{"compound": "Ag8Sn3", "space_group": "C2/m", "system": "(100) surface, 4.5 Å film", "method": "TASK", "near-Fermi-level density of states (DOS, window half-width ≈ 0.2 eV) [states/eV per atom]": 0.354}
{"compound": "Al2SiO5", "space_group": "Cmcm", "method": "DFT (PBEsol)", "V/N [Å3/atom]": 9.3, "experiment": "Al2SiO5 (P-1): volume 9.19 Å³/atom (diffraction)"}